DFT results

crystal, symmetry, case, functional, remark, result, expt.
spinel GeNi₂O₄, -, "Ni-site Al (Al_{Ni}), 1 in 8", HSE06, "doubtful: the moment doesn't fit the electron count, so bands are partly filled on this k-mesh", computed maximum bandgap in the neighbourhood of the Fermi energy 3.398 eV; computed energy separation between the highest filled and lowest empty states 0.000 eV; net spin magnetisation per cell 13.25 μB; maximum local spin moment 1.691 μB, -
AlAs₂Ga₃P₂, Cmm2, -, DD-RSH-CAM, -, computed maximum bandgap in the neighbourhood of the Fermi energy 1.929 eV; computed energy separation between the highest filled and lowest empty states 1.929 eV, -
Ruddlesden–Popper Li₂O₇SrTa₂, I4/mmm, -, HSE06, -, computed maximum bandgap in the neighbourhood of the Fermi energy 3.631 eV; computed energy separation between the highest filled and lowest empty states 3.631 eV, "band gap 3.9 eV (powder, diffuse reflectance)"
Al6AsSb5, Cm, -, TPSS, -, computed maximum bandgap in the neighbourhood of the Fermi energy 1.047 eV; computed energy separation between the highest filled and lowest empty states 1.047 eV, -
In5GaP6, P2, -, r²SCAN, -, computed maximum bandgap in the neighbourhood of the Fermi energy 1.158 eV; computed energy separation between the highest filled and lowest empty states 1.158 eV, -
Rb2Cd2SSe2, C2/m, "neutral S-on-Se antisite, 28-atom cell", PBEsol, -, computed maximum bandgap in the neighbourhood of the Fermi energy 1.253 eV; computed energy separation between the highest filled and lowest empty states 1.253 eV, -
In3GaP4, R3m, "Zn substituting for In (site 2 of 6), 1 in 18", r²SCAN, -, computed maximum bandgap in the neighbourhood of the Fermi energy 0.714 eV; computed energy separation between the highest filled and lowest empty states 0.000 eV, "In0.75Ga0.25P (P63mc): band gap 1.6 eV (nanostructure, 10 K, photoluminescence assigned to band-to-band emission)"
PbCd₃S₄ (lead cadmium sulfide), Pm, "neutral Cd-on-Pb antisite defect (Cd_{Pb}), 32-atom cell", r²SCAN, -, computed maximum bandgap in the neighbourhood of the Fermi energy 1.481 eV; computed energy separation between the highest filled and lowest empty states 1.481 eV, -
Al₃As₅In₅P₃, Pm, -, r²SCAN, -, computed maximum bandgap in the neighbourhood of the Fermi energy 1.225 eV; computed energy separation between the highest filled and lowest empty states 1.225 eV, -
InNbO₄ (indium niobium oxide), P2/c, -, HSE06, -, computed maximum bandgap in the neighbourhood of the Fermi energy 4.869 eV; computed energy separation between the highest filled and lowest empty states 4.869 eV, -
In2TeS, Pmn21, "neutral S-on-In antisite (next to 1 In, 1 S and 2 Te), 32-atom cell", r²SCAN, -, computed maximum bandgap in the neighbourhood of the Fermi energy 0.459 eV; computed energy separation between the highest filled and lowest empty states 0.000 eV, -
CdZnSn₂As₄ (cadmium zinc tin arsenide), I-4, -, HSE06, -, computed maximum bandgap in the neighbourhood of the Fermi energy 0.588 eV; computed energy separation between the highest filled and lowest empty states 0.588 eV, -